{"formula": "Y6GeTe3Se2", "sg": "C2/m, monoclinic", "xc": "r2SCAN", "a-axis lattice constant [Å]": 7.280, "unit-cell parameter b [Å]": 12.60, "cell length c [Å]": 7.464, "mass per unit volume [g/cm^3]": 5.881, "average nearest-neighbor distance [Å]": 2.906, "average bond length from Ge to its 6 closest atoms [Å]": 2.818}
{"formula": "tetragonal SrHfO3", "sg": "I4/mcm, tetragonal", "case": "Pt_{Hf} center, 25% Pt", "xc": "HSE06", "a-axis lattice constant [Å]": 5.691, "cell length c [Å]": 8.192}
{"formula": "MgTl2SiTe4", "sg": "I-42m, tetragonal", "xc": "r2SCAN", "a-axis lattice constant [Å]": 8.603, "cell length c [Å]": 7.013, "mass per unit volume [g/cm^3]": 6.216, "average nearest-neighbor distance [Å]": 2.818, "average bond length from Te to its 2 closest atoms [Å]": 2.679}
{"formula": "Mg3Zn8Sn", "sg": "P3m1", "xc": "r2SCAN", "a-axis lattice constant [Å]": 5.169, "cell length c [Å]": 8.651}
{"formula": "Pb6SSe2Te3", "sg": "P1, triclinic", "case": "As_{Te} center (site 2 of 3), 1 in 6", "xc": "PBEsol", "a-axis lattice constant [Å]": 4.358, "unit-cell parameter b [Å]": 7.564, "cell length c [Å]": 11.62, "average bond length at the dopant site (6 nearest neighbors) [Å]": 2.980, "ΔV/V (per-atom volumes) [%]": -2.726}
{"formula": "TaCu3", "sg": "P4/mmm", "xc": "r2SCAN", "a-axis lattice constant [Å]": 2.837, "cell length c [Å]": 6.521}
{"formula": "rhombohedral LaFeO3", "sg": "R-3c, rhombohedral", "xc": "r2SCAN", "a-axis lattice constant [Å]": 5.606, "cell length c [Å]": 13.42, "mass per unit volume [g/cm^3]": 6.621, "average nearest-neighbor distance [Å]": 2.086, "average bond length from La to its 9 closest atoms [Å]": 2.659, "experimental value": "LaFeO3 (orthorhombic perovskite, Pbnm setting, Pnma): density 6.656 g/cm³ (X-ray density)"}
{"formula": "Pt3In2", "sg": "P6_3/mmc, hexagonal", "xc": "r2SCAN", "a-axis lattice constant [Å]": 5.610, "cell length c [Å]": 13.84, "experimental value": "a = 5.576, c = 13.692 Å (hexagonal Pt3Tl2 type, 300 K, x-ray powder diffraction)"}